Computed values

Compound	Symmetry	Case	Functional	Remark	c-axis lattice thermal conductivity at 300 K [W/m-K]	expt.
wurtzite MgSe	P6$_3$mc	P = 1.5 GPa	PBEsol	doubtful	15.68	-
Al3P2Sb	I-4m2	-0.8% biaxial strain in the (001) plane	PBEsol	doubtful	13.59	-
NaInO$_2$	R$\bar{3}$m	-	PBEsol	doubtful	4.673	-
hexagonal ZnTe	P6$_3$mc	P = 3 GPa	PBEsol	doubtful	16.33	ZnTe (F-43m) at ambient pressure: thermal conductivity = 18 W/(m K) (300 K)
LiBeAs	P4/nmm	-	PBEsol	doubtful	5.032	-
TiSnC$_2$	P$\bar{4}$m2	-	PBEsol	doubtful	38.04	-
layered lithium cobalt oxide	-	(10-10)-plane biaxial strain: -3%	PBEsol	doubtful	10.55	unstrained LiCoO2 (R-3m): thermal conductivity = 4 W/(m K) (polycrystal, 280 K, steady-state)
Zn$_2$STe	P3m1	P = 1 GPa	PBEsol	doubtful	7.814	-